DFT results

ScYN2 [P2/m] | DFT (r2SCAN) (remark: without LO-TO splitting) | top zone-centre optical mode: 640 cm-1
Ta5ZrC3 [P3m1] | DFT (r2SCAN) | average volume per atom: 14.3 Å³/atom
TiNbGaC [P63mc] | PBEsol+DMFT | largest screened d-shell local moment in the paramagnetic phase: 0.053 Bohr magnetons | max. instantaneous d moment: 1.691 Bohr magnetons | effective mass enhancement: 1.092
Hf2V3Co [R-3m], +1% uniaxial strain along [11-20] | HSEsol | calculated band-gap energy: 0.00 eV
Ir2PdZn3 [Cmmm] | DFT (r2SCAN) | lowest zone-center optical phonon frequency (negative if imaginary): 52.94 cm-1
HfPd2Cu [I4/mmm] | DFT-PBEsol | bulk modulus K: 187 GPa
HfV3P2 [I4mm], +0.75% biaxial strain in the (110) plane | hybrid DFT (HSE06) | DOS within ~0.2 eV of E_F: 0.480 states/eV per atom | strain energy E_s: 2.367 meV atom⁻¹ | mean in-plane stress σ_∥ (positive = tensile): 3.602 GPa
Y4Te3SeS3 [C2] | vdW-DF-cx | calculated band-gap energy: 1.19 eV
Ni2Ga2Pb [P-3m1] | DFT (r2SCAN) | average volume per atom: 16.1 Å³/atom
HgMg4STe4 [R3m] | PET-MAD-S 1.6 (machine-learned potential) (remark: without LO-TO splitting) | top zone-centre optical mode: 361 cm-1
Ge7Si9 [P3m1] | DFT (r2SCAN) (remark: doubtful) | phonon thermal conductivity κ_ph in the plane normal to c at 300 K: 79.16 W/mK
Nb2Ta2CN3 [Pm] | DFT-PBEsol | lowest zone-center optical phonon frequency (negative if imaginary): 158.2 cm-1 | e-ph coupling constant: 0.254 | mean free path of electrons at 300 K: 7.631 nm
Mg2SiO4 [P-3m1], +3% biaxial strain in the (0001) plane, other dimensions held | DFT (r2SCAN) | static dielectric constant κ: 10.5; vs expt.: unstrained Mg2SiO4 (forsterite, Pnma): static permittivity 6.5 (commercial forsterite ceramic)
Ta2NbCN2 [Pm] | DFT-PBEsol | average volume per atom: 11.5 Å³/atom
LiMgPtSn [F-43m] | HISS | calculated band-gap energy: 0.00 eV
LaCoP [I41md], +1.6% biaxial strain in the (001) plane, other dimensions held | hybrid DFT (HSE06) | calculated band-gap energy: 0.00 eV
Sr4HfPbO8 [P2/m] | DFT (r2SCAN) (remark: without LO-TO splitting) | top zone-centre optical mode: 630 cm-1
Y2CuIn [Fm-3m] | DFT (r2SCAN) | DOS within ~0.2 eV of E_F: 0.649 states/eV per atom | average v_F: 3.124 10⁵ m/s
KYS2 [P-3m1], on the lattice of KBiS2 | DFT (r2SCAN) | onset of the high-absorption region (α ≥ 10/μm): 3.687 eV | power reflection coefficient at 589 nm: 15.44 % | index of refraction n for 589 nm light: 2.294 | extinction coefficient κ (λ = 589 nm): 0.000 | index of refraction n for 193 nm light: 2.325 | extinction coefficient κ (λ = 193 nm): 1.740
In2TiF6 [C2/m], +3% shear strain between [001] and [010] | hybrid DFT (HSE06) | calculated min. direct gap: 2.431 eV
Ag4In [I4/m] | DFT (LDA) (remark: doubtful: it includes the strain energy of another functional's geometry) | heat of formation: -0.03 eV/atom
BaMgBiF [P4/nmm], -1% biaxial strain in the (001) plane | DFT (r2SCAN) (remark: without LO-TO splitting) | top zone-centre optical mode: 275 cm-1
Cu3P2 [P-4m2] | DFT (r2SCAN) | average volume per atom: 13.7 Å³/atom
Pb3SnS4 [R-3m] | PET-MAD-S 1.6 (machine-learned potential) | average volume per atom: 26.3 Å³/atom
β-HgS | optPBE-vdW (remark: without LO-TO splitting) | top zone-centre optical mode: 150 cm-1; vs expt.: HgS (F-43m): highest zone-centre phonon 177 cm⁻¹ (film, optical spectra)
YCsO2 [P63/mmc] | LDA+U | lowest zone-center optical phonon frequency (negative if imaginary): -78.10 cm-1 | mean clamped-ion dielectric constant: 4.021 | orientationally averaged refractive index in the long-wavelength limit: 2.005
Hf6CNO [P312] | DFT-PBEsol | DOS within ~0.4 eV of E_F: 0.680 states/eV per atom | shear modulus (VRH average): 102.0 GPa | modulus of elasticity (Hill average): 258.0 GPa | Γ-point frequency of the computational cell's topmost phonon branch: 614.7 cm-1 | energy of mixing ΔE_mix (reference states: Hf6N2O and Hf6C2O, both in space group P-31m): -2.066 meV atom⁻¹ | Voigt-Reuss-Hill Poisson ratio ν_VRH: 0.265
VInF3 [Pm-3m], -1% biaxial strain in the (111) plane | DFT-PBEsol | Γ-point frequency of the computational cell's topmost phonon branch: 475.2 cm-1 | maximum spin magnetic moment on a single atom: 2.297 Bohr magnetons | strain energy E_s: 0.141 meV atom⁻¹ | mean in-plane stress σ_∥ (positive = tensile): -0.209 GPa
NbRh2Al3 [P4/mmm] | r²SCAN+rVV10+SOC | average volume per atom: 14.3 Å³/atom
Ag2HgGeS4 [I-42m] | TASK | average electron effective mass: 0.18 m_0
2H-SiC [P63mc] | DFT (r2SCAN) (remark: without LO-TO splitting) | top zone-centre optical mode: 848 cm-1; vs expt.: SiC (3-layer polytype, F-43m): highest zone-centre phonon 795 cm⁻¹ (Raman)
rutile SnO2 [P42/mnm], +3% shear strain between [100] and [001] | DD-r²SCANH | calculated band-gap energy: 3.70 eV; vs expt.: SnO2 (P42/mnm): band gap 3.7 eV (n-type)